Computed values

## Mn2RhCoAs2 [Pm]
DFT (PBE) results
volume: 13.9 Å³ per atom

## Pb2CoTeO6 [R-3], uniaxial strain ∥ [0001]: +3.6%
DFT (r2SCAN) results
volume: 13.0 Å³ per atom
measured: unstrained Pb2CoTeO6 (Fm-3m): volume = 12.82 Å³/atom (diffraction)

## Sr5Bi2OSe [P4/mmm]
DFT (r2SCAN) results
volume: 32.2 Å³ per atom

## NaGaTe2 [P-4m2]
MACE-MPA-0 (machine-learned potential) results
volume: 35.7 Å³ per atom

## In3Ag2Co2Sb3 [P3m1]
vdW-DF2 results
volume: 25.9 Å³ per atom

## Zr3Fe2Rh [P4/mmm]
DFT-LDA results
volume: 15.5 Å³ per atom

## Cd3Zn5Se4Te4 [R3m]
DFT (r2SCAN) results
volume: 27.9 Å³ per atom

## Sr2BiAsO2Te3 [Cm]
DFT (PBEsol) results
volume: 26.0 Å³ per atom

## VGa4 [Im-3m]
DFT (r2SCAN) results
volume: 19.1 Å³ per atom

## CH4N2Se [Pmc21]
PET-OMat-S+D3(BJ) (machine-learned potential) results
volume: 11.5 Å³ per atom

## Zr3O [R-3c], +3% biaxial strain parallel to (11-20)
hybrid DFT (HSE06) results
volume: 18.3 Å³ per atom
measured: unstrained Zr3O (R-3c): volume = 17.83 Å³/atom (diffraction)

## TiMnTe4 [C2/m]
r2SCAN+rVV10 results
volume: 27.2 Å³ per atom

## V7Cu [I4/mmm]
DFT (PBEsol) results
volume: 12.8 Å³ per atom

## NO2 [P-1], at 1.5 gigapascals
rVV10 results
volume: 11.8 Å³ per atom
measured: NO2 (P21/c) at ambient pressure: volume = 13.54 Å³/atom (228 K, diffraction)

## Na2Li4UO6 [P-3m1]
MACE-MPA-0 (machine-learned potential) results
volume: 13.8 Å³ per atom

## Pb3Nb2ZrO9 [P-3m1]
GAM results
volume: 14.2 Å³ per atom

## AgInS2 [Amm2]
SevenNet-l3i5 (machine-learned potential) results
volume: 25.5 Å³ per atom
measured: AgInS2 (R-3m): volume = 19.76 Å³/atom (diffraction)

## Ga4NAs2Bi [R3m]
DFT (r2SCAN) results
volume: 21.9 Å³ per atom

## Pb4CdS2Te3 [Cm], at 4 gigapascals
DFT (r2SCAN) results
volume: 28.0 Å³ per atom

## InAlSe3 [Cmc21], +3% biaxial strain parallel to (010)
r2SCAN+D3(BJ) results
volume: 26.5 Å³ per atom

## Ga5AlN3P3 [P3m1]
PET-MAD-S 1.6 (machine-learned potential) results
volume: 15.4 Å³ per atom

## Ni2PtAl3 [P3m1], +1% biaxial strain parallel to (10-10)
EAM (force field) results
volume: 14.4 Å³ per atom

## TaTi3Si4C8 [R3m]
PET-OMAD-S (machine-learned potential) results
volume: 11.8 Å³ per atom

## Mg2C [Fm-3m]
hybrid DFT (HSE06) results
volume: 13.2 Å³ per atom